First-principles data

formula & space group & case & method & remark & result & experimental value \\
\hline
TaPtCuZn & F-43m & - & LDA & - & density of states within about 0.2 eV of the Fermi level 0.341 states/eV per atom; mean Fermi velocity 2.920 10⁵ m/s & - \\
In$_4$BrCl$_3$ & Cm & - & PBEsol & - & hole mass (harmonic mean over directions) 0.277 m_e; shear modulus (Hill average) 8.30 GPa; Young's modulus (Hill average) 22.08 GPa; highest zone-centre vibration of the computed cell 133.3 cm⁻¹; energy of mixing from InCl and InBr in the Cmcm structure 4.611 meV/atom; Poisson's ratio (Hill average) 0.330 & - \\
intermetallic LaTi$_2$PdIr & I4mm & - & PBEsol & - & elastic constant C33 162.2 GPa; elastic constant C44 26.41 GPa; Poisson's ratio (Hill average) 0.370; longitudinal speed of sound in a polycrystal 4.410 km/s; transverse speed of sound in a polycrystal 2.004 km/s; elastic Debye temperature 248.4 K & - \\
L21 Co$_2$FeAl & - & under uniaxial strain of -1.2% in the [001] direction & PBEsol & - & magnetic moment 1.23 μB per atom & unstrained Co2FeAl (Heusler, Fm-3m): saturation moment per atom = 1.3 μB \\
intermetallic HfScCu & P4/nmm & - & r2SCAN & - & volume 19.2 Å³ per atom & - \\
Ta4GaInC2 & P-6m2 & - & r2SCAN+D3(BJ)-ATM+SOC & - & formation energy -0.56 eV per atom & - \\
intermetallic Zn$_3$Ga & P$\bar{1}$ & - & HISS & - & computed band gap 0.00 eV & - \\
calcium copper oxide Ca$_3$Cu$_2$O$_5$ & Immm & - & PBEsol & - & density of states within about 0.4 eV of the Fermi level 0.191 states/eV per atom; shear modulus (Hill average) 68.95 GPa; Young's modulus (Hill average) 175.2 GPa; Poisson's ratio (Hill average) 0.270; longitudinal speed of sound in a polycrystal 6.928 km/s; transverse speed of sound in a polycrystal 3.888 km/s & - \\
indium aluminum telluride InAl$_3$Te$_4$ & P6$_3$mc & - & HSE06+D3(BJ) & - & bulk modulus 31 GPa & - \\
calcium cadmium vanadium oxide CaCdVO$_4$ & Cm & - & LDA & - & magnetic moment 0.14 μB per atom & - \\
nickel boride NiB & Cmcm & - & SCAN & - & volume 7.8 Å³ per atom & volume = 8.02 Å³/atom (diffraction) \\
La2Mn2O3Te2 & I4/mmm & -2.4% biaxial strain in the (100) plane & HSE06 & without LO-TO splitting & highest zone-center phonon 470 cm⁻¹ & - \\
In3AlP3As & Cm & - & PBEsol & - & volume 24.6 Å³ per atom & - \\
calcium yttrium copper silicide CaYCuSi & F$\bar{4}$3m & - & PBEsol & - & elastic Debye temperature 357.6 K & - \\
lithium mercury bromide LiHgBr$_3$ & C2/m & +0.5% isotropic strain within the (001) plane & rVV10 & - & volume 29.4 Å³ per atom & - \\
strontium calcium tin telluride Sr$_2$CaSnTe$_4$ & P2/m & - & PET-MAD-S 1.6 (machine-learned potential) & - & volume 34.9 Å³ per atom & - \\